Computed values

- InGaN2 [P3m1]: r2SCANh calculated energy band gap 1.31 eV; vs experimental value: In0.5Ga0.5N (alloy, wurtzite, P63mc): band gap 1.75 eV (film, 295 K, optical absorption)
- WMoSe4 [#187], neutral Cu interstitial (Cu_i), 24-atom supercell: PBE+D3(BJ) calculated maximum bandgap in the neighbourhood of the Fermi energy 0.503 eV, calculated ε(lowest unoccupied) − ε(highest occupied) 0.000 eV; vs experimental value: Mo0.5W0.5Se2 (monolayer, P63/mmc): optical gap 1.65 eV (monolayer, 12 K, photoluminescence)
- SnSi3 [#11]: MACE-MPA-0 (machine-learned potential) V/N 23.6 Å^3/atom
- metallic silver [#225], substitutional Li atom (LiAg), dopant: Li, 3.7%: GGA-PBE (remark: doubtful) density of states N(E) averaged over approximately EF ± 0.4 eV 0.294 states/eV per atom
- rutile WO2 [P42/mnm], (100) surface, 9.9 Å film: GGA-PBEsol density of states N(E) averaged over approximately EF ± 0.2 eV 0.377 states/eV per atom
- FeCoNi [#156], (11-20)-oriented surface, d_slab = 6.3 Å: PW91 (remark: doubtful: it includes the strain energy of another functional's geometry) surface energy 2.51 J/m^2
- Ta2O5 [Pmmn], (010) surface, 19.7 Å film: GGA-PBEsol calculated energy band gap 0.81 eV; vs experimental value: bulk Ta2O5 (phase not stated): band gap 4.2 eV (300 K)
- CuGaSTe [#6], two-dimensional crystal, 2L: PBE+D3(BJ) cleavage energy Ecl 0.20 J/m^2
- SiGeO4 [P21]: r²SCAN lattice parameter a 4.950 Å, lattice constant b 8.368 Å, lattice parameter c 5.097 Å, theoretical density 2.961 g/cm3, average nearest-neighbor distance ⟨dNN⟩ 1.632 Å, conventional-cell β 118.9 °
- HfNbS4, neutral S-site vacancy (VS) (next to 2 Hf and 1 Nb) in a sheet, supercell of 36 atoms at an in-plane biaxial strain of +1%: GGA-PBEsol work function φ 5.43 eV
- scandium sesquioxide [#167], Pb atom occupying a Sc lattice site (PbSc), dopant: Pb, 6.25%: r²SCAN net spin magnetisation per cell 1 μB, maximum local spin moment 0.150 μB
- hafnium titanate [#11], (010)-oriented surface, d_slab = 5.5 Å: GGA-PBEsol electron affinity 3.92 eV
- Al2In4As5P [#1]: PET-OMat-S (machine-learned potential) ΔEf -0.32 eV per atom
- Cd2ZnTe3 [#44], (100)-oriented surface, d_slab = 4.5 Å: HSE06@PBE IP 5.85 eV
- vacancy-ordered double perovskite Rb2WCl6 [#225], (111)-oriented surface, d_slab = 17.0 Å: GGA-PBEsol surface energy 0.08 J/m^2
- HfTi2N3 [#164], Na atom occupying a Hf lattice site (NaHf), substituted fraction x = 1/4: r²SCAN lattice parameter a 3.075 Å, lattice parameter c 7.457 Å, avg. dopant–NN distance (6 neighbors) 2.270 Å, ΔV/V (per-atom volumes) -0.646 %